| crystal | symmetry | method | cell volume per atom [Å³/atom] | measured |
|---|---|---|---|---|
| Ti2CN | R-3m, #166 | DFT-PBEsol | 9.6 | - |
| CoCuAl | F-43m | DFT-PBEsol | 13.6 | - |
| ordered ZrSi1.25Ge0.75 | Cm, #8 | DFT-PBEsol | 16.9 | - |
| tetragonal silver indium selenide | - | DFT-r2SCAN | 28.1 | volume 27.00 Å³/atom (diffraction) |
| MgZn3O4 | Pm | WC | 11.9 | - |
| WSiC2 | P6_3mc, #186 | SevenNet-l3i5 (machine-learned potential) | 11.5 | - |
| CrGaS2Br2 | Pmm2, #25 | DFT (LDA) | 21.6 | - |
| YIrC2 | Amm2, #38 | optB88-vdW | 13.6 | - |
| In4Ga2As3Sb3 | C2, #5 | DFT-PBEsol | 29.2 | - |
| MgCdCaO3 | C2/m, #12 | DFT-PBEsol | 14.1 | - |
| 4H-SiC | P63mc | PET-MAD-S 1.6+D3(BJ) (machine-learned potential) | 10.2 | SiC (R3m): volume 10.34 Å³/atom (diffraction) |
| ordered AlP0.5As0.25Sb0.25 | Pmm2, #25 | DFT-PBE | 23.6 | - |
| NbWGe2Si2 | Cm | DFT-PBEsol | 14.7 | - |
| ZrGeSi4N8 | C2/m | GFN1-xTB (tight binding) | 9.6 | - |
| YScAlN3 | Imm2 | DFT-PBEsol | 11.4 | - |
| Hf5Zr | P-6m2, #187 | DFT-PBEsol | 21.4 | - |